We ran DFT-PBE on orthorhombic MnB$_4$ (manganese tetraboride) in Pnnm, orthorhombic (spin polarisation off) and found that its calculated bandgap energy is 0.0 eV.

When monoclinic Al$_8$P$_5$As$_3$ in Pm, monoclinic is calculated with DFT-PBE, the mean atomic volume is 22 Å³/atom.

Experiment gives V3S4 (C2/m) a volume of 15.62 Å³/atom (diffraction). We ran DFT (LDA) on monoclinic V$_3$S$_4$ (trivanadium tetrasulfide) in C2/m, monoclinic and found that its mean atomic volume is 14 Å³/atom.

When monoclinic Sn$_3$GeO$_4$ in Cm, monoclinic is calculated with DFT (LDA), the calculated bandgap energy is 1.4 eV.

We ran MACE-MPA-0 (machine-learned potential) on cubic Ba$_2$AlTaO$_6$ (barium aluminum tantalate) in Fm$\bar{3}$m, cubic (relaxed from R$\bar{3}$) and found that its incompressibility is 160 GPa.

When orthorhombic ScInGaN$_3$ in Imm2, orthorhombic is calculated with DFT-PBEsol, the m$_e$* is 0.21 m_0.

We ran mBJ on monoclinic Sn$_3$Ge$_2$SiN$_8$ in Pm, monoclinic and found that its m$_e$* is 0.26 m_0.

We ran DFT-PBEsol on orthorhombic Fe$_3$Pt$_4$Ni$_5$ in Amm2, orthorhombic and found that its spin polarization near the Fermi level is -48.91 % and its largest on-site spin moment is 2.993 Bohr magnetons.

When rhombohedral Ge$_2$O$_3$H$_2$ in R$\bar{3}$, rhombohedral (shear strain of +0.75% between the [11$\bar{2}$0] and [1$\bar{1}$00] directions) is calculated with HSE06@PBE, the calculated bandgap energy is 6.0 eV.

As measured, unstrained SiC (phase not stated) has an electron mass of 0.6 m_e (mean value). When 19H-silicon carbide ((10$\bar{1}$0) in-plane biaxial strain of +1%) is calculated with DFT-PBE, the m$_e$* is 0.40 m_0.

Experiment gives SiO2 (amorphous, vitreous silica) a bulk modulus of 37.4 GPa (298 K). We ran MACE-MPA-0 (machine-learned potential) on orthorhombic tridymite (silicon dioxide) in C222$_1$, orthorhombic and found that its incompressibility is 24 GPa.

When tetragonal WCoGe$_2$Si$_2$ in P4/mmm, tetragonal is calculated with MACE-MPA-0 (machine-learned potential), the minimum optical phonon frequency ω$_{min}$ at the Γ point (imaginary modes negative) is 75.51 1/cm.

We ran SevenNet-0 (machine-learned potential) on tetragonal Be$_{12}$Cr in I4/mmm, tetragonal and found that its G$_{VRH}$ is 60.28 GPa, its E$_{Hill}$ is 161.2 GPa, its elastic stiffness c11 is 281.5 GPa, its elastic stiffness c12 is 116.4 GPa, its elastic stiffness c13 is 114.2 GPa and its elastic stiffness c33 is 233.2 GPa.

When monoclinic TaVSe$_5$ in Pm, monoclinic ((001) in-plane biaxial strain of +1%) is calculated with DFT (LDA) (remark: doubtful: the gap is so narrow that the bands may be inverted), the directional harmonic mean hole mass ⟨1/m$_h$*⟩⁻¹ is 1.514 m_0.

When orthorhombic Fe$_2$B$_2$Si in Cmcm, orthorhombic is calculated with DFT-PBE, the net magnetic moment μ is 0.5 μB per atom.

When LuGa2AlSe6 in R3 is calculated with DFT-r2SCAN, the m$_e$* is 0.12 m_0.